First-principles data

Calculations on Li₃PS₄ in I4̄2m, no. 121 with PET-OMat-S+D3(BJ) (machine-learned potential) yield an E_f of -1.05 eV per atom. With DFT-r2SCAN, we obtain for the (101̄0) surface plane of FeRbCl₃ in P6₃/mmc, no. 194 (12.2 Å film) a magnetization M of 0.80 μB/atom. With DFT-r2SCAN, we obtain for the (001) surface plane of Na₂S in Pnma, no. 62 (16.6 Å film) an E_vac − E_VBM of 4.08 eV. With DFT-PBEsol, we obtain for a neutral As vacancy (site 2 of 2) in NbMoAs2 in P-3m1 (32-atom cell) an average DOS within approximately ±0.4 eV of the Fermi level of 0.568 states/eV per atom. With DFT-r2SCAN, we obtain for Ti₃Zr₂N₅ in I4/mmm, no. 139 an average DOS within approximately ±0.4 eV of the Fermi level of 0.393 states/eV per atom. Calculations on a slab model of the (100) surface of AlAu (about 13 Å thick, with Tl for the outermost Al) with DFT-PBEsol yield a work function of 3.79 eV. With DFT-HSE06, we obtain for the (112̄0) surface plane of ZnMgO₂ in P3m1, no. 156 (9.8 Å film) an E_vac − E_VBM of 6.88 eV. With DFT-PBE, we obtain for the (110) surface plane of L10 PtNi (3.8 Å film) a mean distance to the closest neighbouring atom of 2.549 Å, a film thickness t from the outermost nuclear positions of 1.878 Å and a minimum interatomic distance of 2.549 Å. Calculations on Au substituting for Mg in MgZnCl4 in P-4m2 (1 in 4) with r²SCAN+D3(BJ) yield a lattice parameter a of 3.698 Å, a length of lattice vector c of 10.80 Å, a ⟨d_NN⟩ (dopant site, 4-fold coordination) of 2.514 Å and a volume change per atom of -0.163 %. With DFT-PBEsol, we obtain for a neutral vacancy on the germanium sublattice (V_{Ge}) (site 4 of 5) in GeC in P3m1, no. 156 (30-atom cell) an average displacement of first-nearest-neighbor atoms away from the defect site of 0.175 Å and a largest host-atom relaxation distance of 0.177 Å. Calculations on the (112̄0) surface plane of Zr₂CN in R3̄m, no. 166 (8.2 Å film) with DFT-r2SCAN yield a work function of 2.93 eV. With DFT-PBEsol, we obtain for CoNi4Al5 in Cmmm an atomic volume of 11.6 Å³ per atom. Calculations on Hg2SeS in P-4m2 with DFT (LDA) yield an atomic volume of 26.5 Å³ per atom. Calculations on an isolated sheet of Zn₂AsBr in R3m, no. 160 (1 layer) with PBE+D3(BJ) yield an EA of 4.05 eV. With HSE06@PBE, we obtain for the (010) surface of Cd3SeTe2 in Imm2 (20.2 Å film) a theoretical E_g (direct) of 1.535 eV. With BLYP, we obtain for the (110) surface of zinc-blende GaN in F-43m (8.0 Å film) an EA of 4.23 eV. In the lab, GaN (wurtzite, P63mc) shows an electron affinity of 4.1 eV (298 K). With DFT-PBEsol, we obtain for Au substituting for Be in BeF2 in P6222 (1 in 9) a ⟨d_NN⟩ (dopant site, 4-fold coordination) of 2.102 Å and a volume change per atom of 0.665 %. With DFT-PBEsol, we obtain for the (101̄0) surface plane of hcp Tc (11.8 Å film) a theoretical energy gap of 0.00 eV. In experiments on bulk Tc (P63/mmc), the band gap is 0 eV (a metal, no gap). Calculations on the (112̄0) surface plane of NbP in P6̄m2, no. 187 (10.0 Å film) with DFT (LDA) yield a work function of 4.31 eV. With DFT (LDA), we obtain for a neutral vacancy on the germanium sublattice (V_{Ge}) (site 2 of 2) in GeSi₂N₄ in Pm, no. 6 (28-atom cell, from the pure elements) an E_form of 9.69 eV. With DFT (LDA), we obtain for an isolated sheet of AgP₂BiSe₆ in R3̄, no. 148 (3 layers) (remark: doubtful) an EA of 4.54 eV. With DFT (LDA), we obtain for an isolated sheet of β-MoTe₂ (2 layers) a work function of 4.80 eV. Measurements on MoTe2 (1T' (monoclinic), P21/m) find a work function of 4.5 eV (film, UPS). Calculations on a neutral vacancy on the niobium sublattice (V_{Nb}) in delta′-NbN (36-atom cell, Nb-rich) with DFT-PBEsol yield an E_form of 2.36 eV. Calculations on Si₂GeC in P4̄m2, no. 115 with DFT-PBE yield an average DOS within approximately ±0.4 eV of the Fermi level of 0.192 states/eV per atom.